First-principles data

Mo3 Ta3 W2 in Imm2, +1% biaxial strain in the (010) plane by rMS-RPBEl -> electronic density of states near the Fermi level (within about 0.2 eV) 0.522 states/eV per atom
Nb1 Ni2 Zn3 in P4/mmm by HISS -> electronic density of states near the Fermi level (within about 0.2 eV) 0.339 states/eV per atom
L10 CoPt, -2.25% biaxial strain in the (001) plane, other dimensions held by OFR2 -> electronic density of states near the Fermi level (within about 0.2 eV) 0.854 states/eV per atom, Fermi velocity averaged over the Fermi surface 4.418 10⁵ m/s, spin polarization near EF -56.69 %, largest local magnetic moment (spin contribution) 1.846 μ_B, mean biaxial stress (tension positive) -15.50 GPa [observed: CoPt (P4/mmm): ordered moment 1.7 μB (for Co, on a powder)]
1T-NbS2, at 0.5 GPa by r2SCAN+D3(BJ) -> electronic density of states near the Fermi level (within about 0.2 eV) 0.599 states/eV per atom, Fermi velocity averaged over the Fermi surface 4.518 10⁵ m/s